Simulation summary

At the r²SCAN level, the (110) surface of fcc Sn (film 3.4 angstroms in thickness) shows a computed bandgap of 0.00 eV. When bulk Sn (α) is measured, the band gap is 0.0 eV (300 K, direct).
According to PBE, Zn₄TeSeO₂ [P-42m] has a computed bandgap of 0.00 eV.
At the LAK level, the (11-20) surface of MgBi₂TiO₆ [R-3] (film 11.3 angstroms in thickness) shows a computed bandgap of 2.40 eV.
At the PBEsol level, the (11-20) surface of ilmenite NaBiO3 [R-3] (11.2 Å film) shows a computed bandgap of 0.92 eV. When bulk NaBiO3 (R-3) is measured, the band gap is 2.6 eV.
According to HSE06@PBE, the (010) surface of Ge₅Si [Imm2] (H-passivated thin film, t = 18.1 Å) has a computed bandgap of 1.03 eV.
At the MS2 level, the (110) surface of tetragonal SiS₂ [I-42d] (film 9.5 angstroms in thickness) shows a computed bandgap of 2.79 eV.
At the HSE06@PBE level, orthorhombic NaO4Cl [Cmcm] shows a computed bandgap of 7.54 eV.
According to PBEsol, ordered CsCl₀.₅Br₀.₅ [R-3m] has a computed bandgap of 4.31 eV.
At the RPBE+D3 level, ordered CdBr₁.₅Cl₀.₅ [Fmm2] shows a computed bandgap of 2.59 eV.
According to B3LYP, Ba2ZrTiO6 [Fm-3m] has a computed bandgap of 4.24 eV. As measured, Ba2ZrTiO6 (alloy, Pm-3m) has a band gap of 3.3 eV (diffuse reflectance).
At the HSE06@PBE level, NbOI₂ [C2] shows a computed bandgap of 1.64 eV. Measurements on NbOI2 (C2) find an optical gap of 1.74 eV (nanostructure, 100 nm, optical absorption).
At the PBEsol level, In2Al2As3Sb [Pmm2] shows a computed bandgap of 0.44 eV.
According to GLLB-SC, α-GeSe [Pnma] has a computed bandgap of 1.24 eV. When it is measured, the band gap is 1.08 eV (indirect).
At the LDA level, As2Sb2Se3Te3 [Cm] shows a computed bandgap of 0.00 eV.
According to GLLB-SC, SnGeO4 [I-4m2] has a computed bandgap of 3.41 eV.
At the rev-vdW-DF2 level, a two-dimensional crystal of GeSb₂STe₃ [R3m] (2-layer slab) (remark: doubtful: the gap is so narrow that the bands may be crossed or inverted) shows a computed bandgap of 0.14 eV.
At the SCAN level, Si shows a computed bandgap of 0.86 eV. Measurements on it find a band gap of 1.12 eV (diamond structure).
According to HSE06, Bi₂TeSe₂ [C2/m] has a computed bandgap of 0.49 eV. Experimentally, Bi2TeSe2 (alloy, R-3m) has a band gap of 0.25 eV (ARPES at 10-80 K).
According to PBEsol, Nb₆C₅N [P-31m] has a computed bandgap of 0.00 eV.
According to HSE06@PBE, Al₅GaN₄AsP [P3] has a computed bandgap of 1.42 eV.
According to RPBE, a two-dimensional crystal of AsN [Cmc2₁] (3-layer slab) has a computed bandgap of 1.51 eV.
At the GW (G₀W₀@PBE) level, chalcopyrite MgSiP₂ shows a computed bandgap of 1.94 eV. In experiments on it, the band gap is 2.03 eV (chalcopyrite).
At the WC level, a two-dimensional crystal of Bi₃SbTa₄Se₁₆ shows a computed bandgap of 0.00 eV.
According to LDA, CaSn [Cmcm] has a computed bandgap of 0.00 eV.